At the DFT-PBE level, hexagonal ZnTe (space group No. 186) shows an electron effective mass of 0.08 electron masses. Experiment gives ZnTe (F-43m) an electron mass of 0.13 m_e.

According to DFT (LDA), rhombohedral PtNiF6 (space group No. 148) (remark: doubtful) has an electron effective mass of 6.36 electron masses.

At the DFT-PBE level, ZnNiTi2O6 (space group R3) (remark: doubtful) shows an electron effective mass of 3.11 electron masses.

According to DFT-r2SCAN, trigonal Al2ScLaO6 (space group No. 164) (ε_biax = +1% in the (10-10) plane) has an electron effective mass of 2.11 electron masses.

According to rSCAN, monoclinic ZnMgSi2O6 (space group No. 8) (in the MgZnGe2O6 lattice) has an electron effective mass of 0.35 electron masses.

According to DFT-PBE, trigonal ScAlO3 (space group No. 156) has an electron effective mass of 0.46 electron masses.

According to DFT-r2SCAN, orthorhombic Ti2SrBaO6 (space group No. 65) (in the BaSrHf2O6 lattice) has an electron effective mass of 0.71 electron masses.

According to optB88-vdW, monoclinic Zn2MgO3 (space group No. 9) (under uniaxial strain of -4.5% in the [001] direction) has an electron effective mass of 0.25 electron masses.

According to optB88-vdW, cubic ZrSiO4 (space group No. 216) has an electron effective mass of 0.52 electron masses.

At the DFT-PBEsol level, monoclinic SiGe5N8 (space group No. 6) (under uniaxial strain of +1.5% in the [001] direction) shows an electron effective mass of 0.29 electron masses.

According to DFT (LDA), rhombohedral Al2Ga2AsSb3 (space group No. 160) (under uniaxial strain of -0.75% in the [0001] direction) has an electron effective mass of 0.12 electron masses.

According to DFT-PBEsol, orthorhombic InBa2SbS5 (space group No. 36) has an electron effective mass of 0.28 electron masses.